Calculated properties

compound & space group & case & measured & functional & remark & result \\
\hline
Fr2TeCl6 & Fm-3m & - & - & DFT (PBEsol) & - & elastic constant C44 6.85 GPa; median optical transition energy 6.482 eV; VRH Poisson's ratio 0.269; v_L (polycrystal) 2.047 km s⁻¹; aggregate shear-wave velocity V_S 1.151 km s⁻¹; Debye characteristic temperature from elastic data 119.3 K \\
CoNi2Ge4 & R-3m & - & - & PET-OMat-S (machine-learned potential) & - & elastic constant C44 77.69 GPa; VRH Poisson's ratio 0.336; v_L (polycrystal) 5.074 km s⁻¹; aggregate shear-wave velocity V_S 2.524 km s⁻¹; Debye characteristic temperature from elastic data 344.7 K \\
PbGeTe₆ & P4/mmm, tetragonal & - & - & MACE-MPA-0 (machine-learned potential) & - & elastic constant C44 7.94 GPa; VRH Poisson's ratio 0.320; v_L (polycrystal) 3.068 km s⁻¹; aggregate shear-wave velocity V_S 1.578 km s⁻¹; Debye characteristic temperature from elastic data 165.5 K \\
La3SO3 & R-3 & - & - & SevenNet-l3i5 (machine-learned potential) & - & elastic constant C44 35.15 GPa; VRH Poisson's ratio 0.302; v_L (polycrystal) 4.775 km s⁻¹; aggregate shear-wave velocity V_S 2.543 km s⁻¹; Debye characteristic temperature from elastic data 303.0 K \\
Zr₄NbC₄ & I4/m, tetragonal & - & - & PET-OMat-S (machine-learned potential) & - & elastic constant C44 120.6 GPa; VRH Poisson's ratio 0.204; v_L (polycrystal) 7.395 km s⁻¹; aggregate shear-wave velocity V_S 4.509 km s⁻¹; Debye characteristic temperature from elastic data 614.3 K \\
TaCu₂Al & P6₃/mmc, hexagonal & - & - & EAM (force field) & - & elastic constant C44 23.40 GPa; VRH Poisson's ratio 0.403; v_L (polycrystal) 3.577 km s⁻¹; aggregate shear-wave velocity V_S 1.441 km s⁻¹; Debye characteristic temperature from elastic data 197.4 K \\
ordered Mg₀.₅Cd₀.₅Te & P-4m2, tetragonal & - & - & SevenNet-0 (machine-learned potential) & - & elastic constant C44 14.50 GPa; VRH Poisson's ratio 0.364; v_L (polycrystal) 3.335 km s⁻¹; aggregate shear-wave velocity V_S 1.542 km s⁻¹; Debye characteristic temperature from elastic data 157.5 K \\
SrAuO₂ & R-3m, rhombohedral & - & - & MACE-MPA-0 (machine-learned potential) & - & elastic constant C44 10.40 GPa; VRH Poisson's ratio 0.349; v_L (polycrystal) 3.411 km s⁻¹; aggregate shear-wave velocity V_S 1.643 km s⁻¹; Debye characteristic temperature from elastic data 201.3 K \\
MgCd₂ZnTe₄ & P3m1, trigonal & - & - & PET-OMAD-S (machine-learned potential) & - & elastic constant C44 12.04 GPa; VRH Poisson's ratio 0.341; v_L (polycrystal) 3.349 km s⁻¹; aggregate shear-wave velocity V_S 1.645 km s⁻¹; Debye characteristic temperature from elastic data 172.5 K \\
TaIr₃ & I4/mmm, tetragonal & - & - & MACE-MPA-0 (machine-learned potential) & - & elastic constant C44 238.5 GPa; VRH Poisson's ratio 0.274; v_L (polycrystal) 5.545 km s⁻¹; aggregate shear-wave velocity V_S 3.096 km s⁻¹; Debye characteristic temperature from elastic data 414.9 K \\
RuPdP & F-43m, cubic & - & - & DFT (PBEsol) & - & elastic constant C44 59.11 GPa; VRH Poisson's ratio 0.327; v_L (polycrystal) 6.190 km s⁻¹; aggregate shear-wave velocity V_S 3.136 km s⁻¹; Debye characteristic temperature from elastic data 433.2 K \\
Y₄CGa₂ & I4/mmm, tetragonal & - & - & DFT (PBEsol) & - & elastic constant C44 14.44 GPa; VRH Poisson's ratio 0.313; v_L (polycrystal) 4.641 km s⁻¹; aggregate shear-wave velocity V_S 2.420 km s⁻¹; Debye characteristic temperature from elastic data 282.1 K \\
BaCu2S4 & I41/a & - & - & MACE-MPA-0 (machine-learned potential) & - & elastic constant C44 11.05 GPa; VRH Poisson's ratio 0.419; v_L (polycrystal) 3.966 km s⁻¹; aggregate shear-wave velocity V_S 1.479 km s⁻¹; Debye characteristic temperature from elastic data 174.6 K \\
LuVN2 & P63/mmc & - & - & PET-OMAD-S (machine-learned potential) & - & elastic constant C44 161.1 GPa; VRH Poisson's ratio 0.202; v_L (polycrystal) 6.863 km s⁻¹; aggregate shear-wave velocity V_S 4.192 km s⁻¹; Debye characteristic temperature from elastic data 635.7 K \\
RbAgC₂ & P4₂/mmc, tetragonal & lattice fixed to that of CsAgC₂ & - & PET-OMAD-S (machine-learned potential) & - & elastic constant C44 1.46 GPa; VRH Poisson's ratio 0.302 \\
B₃Al₅As₃Sb₅ & R3m, rhombohedral & - & - & r2SCAN meta-GGA & - & elastic constant C44 38.34 GPa; VRH Poisson's ratio 0.253; H_V (empirical estimate) 6.344 GPa; v_L (polycrystal) 5.296 km s⁻¹; aggregate shear-wave velocity V_S 3.046 km s⁻¹; Debye characteristic temperature from elastic data 354.4 K \\
PdNiSn & P4/nmm & - & - & HSE06 hybrid DFT & doubtful: the cell is unstable against strain in DFT & elastic constant C44 1.90 GPa; VRH Poisson's ratio 0.447 \\
La₂SnO₂ & I4/mmm, tetragonal & - & - & MACE-MPA-0 (machine-learned potential) & - & elastic constant C44 23.35 GPa; VRH Poisson's ratio 0.283; v_L (polycrystal) 4.353 km s⁻¹; aggregate shear-wave velocity V_S 2.396 km s⁻¹; Debye characteristic temperature from elastic data 277.2 K \\
ordered Ba₀.₅Sr₀.₅O & P4/mmm, tetragonal & - & - & rigid-ion Morse (force field) & - & elastic constant C44 21.49 GPa; VRH Poisson's ratio 0.275; v_L (polycrystal) 4.399 km s⁻¹; aggregate shear-wave velocity V_S 2.451 km s⁻¹; Debye characteristic temperature from elastic data 304.3 K \\
SrMgIn₂Ga₂ & P-3m1, trigonal & - & - & PET-OMat-S (machine-learned potential) & - & elastic constant C44 15.21 GPa; VRH Poisson's ratio 0.338; v_L (polycrystal) 3.128 km s⁻¹; aggregate shear-wave velocity V_S 1.547 km s⁻¹; Debye characteristic temperature from elastic data 177.2 K \\
Ti₃Ni₂Cu & P-3m1, trigonal & - & - & EAM (force field) & - & elastic constant C44 37.27 GPa; VRH Poisson's ratio 0.354; v_L (polycrystal) 5.335 km s⁻¹; aggregate shear-wave velocity V_S 2.535 km s⁻¹; Debye characteristic temperature from elastic data 349.6 K \\
Fe₃ZnCd₂ & P4/mmm, tetragonal & - & - & DFT (PBEsol) & - & elastic constant C44 83.68 GPa; VRH Poisson's ratio 0.310; v_L (polycrystal) 4.837 km s⁻¹; aggregate shear-wave velocity V_S 2.537 km s⁻¹; Debye characteristic temperature from elastic data 349.7 K \\
BaZn2Si & R3m & - & - & MACE-MPA-0 (machine-learned potential) & - & elastic constant C44 27.17 GPa; VRH Poisson's ratio 0.265; v_L (polycrystal) 3.776 km s⁻¹; aggregate shear-wave velocity V_S 2.134 km s⁻¹; Debye characteristic temperature from elastic data 243.3 K \\
CeYLi₄In₂ & P4/mmm, tetragonal & - & - & MACE-MPA-0 (machine-learned potential) & - & elastic constant C44 37.56 GPa; VRH Poisson's ratio 0.211; v_L (polycrystal) 4.354 km s⁻¹; aggregate shear-wave velocity V_S 2.636 km s⁻¹; Debye characteristic temperature from elastic data 315.9 K \\
Ta₂CrOs & P4/mmm, tetragonal & - & - & PET-OMat-S (machine-learned potential) & - & elastic constant C44 95.58 GPa; VRH Poisson's ratio 0.307; v_L (polycrystal) 4.944 km s⁻¹; aggregate shear-wave velocity V_S 2.608 km s⁻¹; Debye characteristic temperature from elastic data 347.9 K \\
wurtzite HgSe & - & - & HgSe (F-43m): Poisson's ratio = 0.361 (isotropic average of measured elastic constants), Debye temperature = 151 K & Stillinger-Weber (force field) & - & elastic constant C44 17.02 GPa; VRH Poisson's ratio 0.337; v_L (polycrystal) 3.050 km s⁻¹; aggregate shear-wave velocity V_S 1.511 km s⁻¹; Debye characteristic temperature from elastic data 166.0 K \\
ErSH & P-6m2 & - & - & SevenNet-l3i5 (machine-learned potential) & - & elastic constant C44 50.22 GPa; VRH Poisson's ratio 0.244; v_L (polycrystal) 4.699 km s⁻¹; aggregate shear-wave velocity V_S 2.736 km s⁻¹; Debye characteristic temperature from elastic data 368.4 K \\
Ba₂Pt₂Pd₂P₃ & I-4m2, tetragonal & - & - & PET-MAD-S 1.6 (machine-learned potential) & - & elastic constant C44 42.16 GPa; VRH Poisson's ratio 0.318; v_L (polycrystal) 4.260 km s⁻¹; aggregate shear-wave velocity V_S 2.199 km s⁻¹; Debye characteristic temperature from elastic data 268.6 K \\
Nb₂TiTa₂C₅ & R3m, rhombohedral & - & - & SevenNet-l3i5 (machine-learned potential) & - & elastic constant C44 201.9 GPa; VRH Poisson's ratio 0.262; v_L (polycrystal) 7.214 km s⁻¹; aggregate shear-wave velocity V_S 4.099 km s⁻¹; Debye characteristic temperature from elastic data 607.8 K \\
TaIr3Ga2 & P4/mmm & at 5 GPa & - & r2SCAN meta-GGA & - & elastic constant C44 139.2 GPa; VRH Poisson's ratio 0.308; v_L (polycrystal) 5.139 km s⁻¹; aggregate shear-wave velocity V_S 2.706 km s⁻¹; Debye characteristic temperature from elastic data 372.1 K \\
Al2Co5Ni & I4/mmm & - & - & PET-OMat-S (machine-learned potential) & - & elastic constant C44 102.2 GPa; VRH Poisson's ratio 0.381; v_L (polycrystal) 5.559 km s⁻¹; aggregate shear-wave velocity V_S 2.438 km s⁻¹; Debye characteristic temperature from elastic data 364.4 K \\
MoWSi₂C₄ & P3m1, trigonal & - & - & PET-OMAD-S (machine-learned potential) & - & elastic constant C44 61.88 GPa; VRH Poisson's ratio 0.331; v_L (polycrystal) 7.012 km s⁻¹; aggregate shear-wave velocity V_S 3.525 km s⁻¹; Debye characteristic temperature from elastic data 522.0 K \\